According to r2SCAN, CrAgS₂ [#160] has a highest spin moment of any atom of 3.041 μ_B. Measurements on CrAgS2 (R3m) find an ordered moment of 2.66 μB (for Cr, 1.5 K, neutron powder diffraction). At the SevenNet-0 (machine-learned potential) level, ZrTi₂O₆ [#71] shows an atomic volume of 10.1 A^3/atom. At the PBEsol level, PbSrF₄ [#123] shows a formation energy per atom of -3.16 eV per atom. According to PBEsol, HgCdS₂ [#115] (+1% uniaxial strain parallel to [110]) has a mean lateral strain ε_lat of -0.430 %.